{"compound": "Rb2PtP2", "space_group": "Cmcm", "method": "SCAN+rVV10", "average volume per atom [Å³ per atom]": 28}
{"compound": "In4AlN5", "space_group": "R3m", "method": "HISS", "average volume per atom [Å³ per atom]": 14}
{"compound": "LiNi₄Sb", "space_group": "C2/m, No. 12", "method": "r²SCAN+rVV10", "average volume per atom [Å³ per atom]": 12}
{"compound": "Hf₂YN₃", "space_group": "P3̄m1, No. 164", "system": "ε_[0001] = -1%, uniaxial", "method": "mBEEF", "average volume per atom [Å³ per atom]": 12}
{"compound": "In₂NSb", "space_group": "P3m1, No. 156", "method": "GAM", "average volume per atom [Å³ per atom]": 25}
{"compound": "In4AlP4As", "space_group": "I-4m2", "system": "at 1 GPa", "method": "GFN1-xTB (tight binding)", "average volume per atom [Å³ per atom]": 25}
{"compound": "ZnPbRb₂F₆", "space_group": "Fm3̄m, No. 225", "method": "vdW-DF", "average volume per atom [Å³ per atom]": 19}
{"compound": "GaIn₂AlTe₂SeS", "space_group": "Cm, No. 8", "method": "DFT (LDA)", "average volume per atom [Å³ per atom]": 29}
{"compound": "ZrTe", "space_group": "P-6m2", "system": "+0.8% biaxial strain in the (10-10) plane", "measured": "unstrained ZrTe (P-6m2): volume 23.68 Å³/atom (diffraction)", "method": "mBEEF", "average volume per atom [Å³ per atom]": 24}
{"compound": "RuNb", "space_group": "Cmmm, No. 65", "measured": "RuNb (P4/mmm): volume 15.21 Å³/atom (diffraction)", "method": "r²SCAN-L", "average volume per atom [Å³ per atom]": 16}
{"compound": "Bi₄Se₄IBr₂Cl", "space_group": "Cm, No. 8", "method": "DFT (LDA)", "average volume per atom [Å³ per atom]": 31}
{"compound": "MgSr", "space_group": "Pm3̄m, No. 221", "method": "DFT (LDA)", "average volume per atom [Å³ per atom]": 33}
{"compound": "CuPt-ordered In₀.₅Al₀.₅P", "space_group": "R3m, No. 160", "method": "GFN1-xTB (tight binding)", "average volume per atom [Å³ per atom]": 24}
{"compound": "ScLu₃S₈", "space_group": "P1, No. 1", "method": "DFT-r2SCAN", "average volume per atom [Å³ per atom]": 21}
{"compound": "Ru₂VZr", "space_group": "Fm3̄m, No. 225", "method": "DFT-PBEsol", "average volume per atom [Å³ per atom]": 15}
{"compound": "Cu3Al5", "space_group": "Pmm2", "method": "EAM (force field)", "average volume per atom [Å³ per atom]": 15}
{"compound": "ordered Hf₀.₅Ti₀.₅B₂", "space_group": "P6/mmm, No. 191", "system": "superlattice with a 1 + 1 repeat", "method": "PET-OMAD-S (machine-learned potential)", "average volume per atom [Å³ per atom]": 9}
{"compound": "Li2Ni3Si", "space_group": "R-3m", "method": "PET-OMat-S (machine-learned potential)", "average volume per atom [Å³ per atom]": 12}
{"compound": "Sr₂BaS₃", "space_group": "P3̄m1, No. 164", "method": "DFT (LDA)", "average volume per atom [Å³ per atom]": 28}
{"compound": "SnMgPb₂Te₄", "space_group": "R3m, No. 160", "method": "PET-MAD-S 1.6 (machine-learned potential)", "average volume per atom [Å³ per atom]": 32}
{"compound": "Ga3BiSeTe5", "space_group": "Cm", "method": "r²SCAN+rVV10", "average volume per atom [Å³ per atom]": 31}
{"compound": "argon", "space_group": "Pm3̄n, No. 223", "system": "under 3 GPa", "method": "r²SCAN+D3(BJ)", "average volume per atom [Å³ per atom]": 28}
{"compound": "Sn₄Ni₂Pd", "space_group": "R3̄m, No. 166", "system": "under 8 GPa", "method": "DFT-PBEsol", "average volume per atom [Å³ per atom]": 18}
{"compound": "Mg₂NH", "space_group": "R3̄m, No. 166", "method": "TM", "average volume per atom [Å³ per atom]": 13}